Crystal  Space group  System  Theory  Remark  Result  expt.
Sc$_2$GaAlO$_6$  R3, no. 146  neutral interstitial Al, 40-atom cell  DFT (PBE)  -  total spin moment per cell 0.922 Bohr magnetons; largest single-site spin moment (m$_{max}$) 0.201 Bohr magnetons  -
Ga$_2$SeS  P$\bar{6}$m2, no. 187  -  GW (G0W0 from PBE)  -  calculated band gap 1.97 eV  -
Sr$_2$ZrTiO$_6$  I4/m, no. 87  -  HSE06 hybrid DFT  -  calculated band gap 4.11 eV  -
In2AlN3  Imm2  (010) surface, 15.2 Å film  DFT (PBEsol)  -  EA 4.58 eV  -
Hf$_2$TiVO$_8$  Pm, no. 6  Cl substituting for O (site 3 of 8), 1 in 16  r2SCAN meta-GGA  doubtful: it includes the strain energy of another functional's geometry  ΔE$_{sub}$ 2.17 eV  -
Li$_2$CaSiO$_4$(100) surface  I$\bar{4}$2m, no. 121  10.0 Å film  DFT (PBEsol)  -  mean NN distance 1.791 Å; height difference between the highest and lowest nuclei in the film 9.335 Å; minimum nearest-neighbour distance 1.620 Å  -
L10 PdNi  P4/mmm, no. 123  -  MACE-MPA-0 (machine-learned potential)  -  ΔH$_f$ 0.03 eV/atom  -
CuPt-ordered In2AsSb  R3m  Ge substituting for Sb, 1 in 7  r2SCAN meta-GGA  doubtful: it includes the strain energy of another functional's geometry  ΔE$_{sub}$ 0.86 eV  -
Al8P3As5  Cm  S substituting for As (site 3 of 5), 1 in 10  PBEsol0  doubtful  total spin moment per cell 0.000 Bohr magnetons; largest single-site spin moment (m$_{max}$) 0.000 Bohr magnetons  -
HfZrO$_4$(001) surface  P2$_1$, no. 4  15.6 Å film  DFT (PBEsol)  -  ionization potential 4.53 eV  -
AgInSn(010) surface  Cm, no. 8  6.4 Å film  DFT (PBEsol)  -  work function Φ 3.99 eV  -
orthorhombic CdP$_2$  -  neutral Cd vacancy, 24-atom cell, P-rich  PBE+D3(BJ)  doubtful: it includes the strain energy of another functional's geometry  defect formation enthalpy ΔH$_f$ 2.57 eV  -
Sc3Y2N5  I4/mmm  -  DFT (PBE)  doubtful: the gap is so narrow that the bands may be crossed or inverted  calculated lowest direct bandgap 0.165 eV  -
RbBSe$_3$(010) surface  P2$_1$/c, no. 14  6.1 Å film  MS2  doubtful: it includes the strain energy of another functional's geometry  surface formation energy 0.12 J/m²  -
PdAs$_2$  I4/mmm, no. 139  neutral interstitial As, 27-atom cell, As-rich  PBE+D3(BJ)  -  defect formation enthalpy ΔH$_f$ 1.25 eV  -
2H-GaP  -  -  r2SCAN+D3(BJ)-ATM  -  calculated widest band gap in the vicinity of the Fermi level 1.756 eV; calculated ε(lowest unoccupied) − ε(highest occupied) 1.756 eV  GaP (P63mc): band gap = 2.19 eV (nanostructure, film, 10 K, photoluminescence excitation)
Pb$_2$SnSiO$_6$  R$\bar{3}$, no. 148  -  PBE+D3  -  conduction-band effective mass 0.46 m0  -
InAlBN$_3$  Cm, no. 8  neutral B vacancy (next to 3 N), 36-atom cell  DFT (PBEsol)  doubtful: the moment doesn't fit the electron count, so bands are partly filled on this k-mesh  total spin moment per cell 1.668 Bohr magnetons; largest single-site spin moment (m$_{max}$) 0.485 Bohr magnetons  -
Ge$_2$Si$_3$  Cm, no. 8  Al substituting for Si (site 4 of 6), 1 in 18  DFT-LDA  doubtful: it includes the strain energy of another functional's geometry  ΔE$_{sub}$ 0.63 eV  -
Ga$_2$AlP$_3$(11$\bar{2}$0) surface  P3m1, no. 156  7.7 Å film  HSE06@PBE  -  calculated lowest direct bandgap 2.291 eV  -
Ca$_4$Sb$_2$Se(11$\bar{2}$0) surface  P$\bar{6}$m2, no. 187  9.9 Å film  DFT (PBEsol)  -  work function Φ 2.26 eV  -
MnCuIn$_4$  I422, no. 97  -  PET-OMat-S (machine-learned potential)  not the ground state  volume per atom 20.2 Å³ per atom  -
Pd$_2$GeSi  Pmn2$_1$, no. 31  Ga substituting for Ge, 25% Ga  DFT (PBE)  -  average DOS within approximately ±0.4 eV of the Fermi level 0.282 states/eV per atom  -
Sc$_2$TaNbN$_4$(11$\bar{2}$0) surface  P$\bar{6}$m2, no. 187  6.2 Å film  DFT (PBE)  -  surface formation energy 2.72 J/m²  -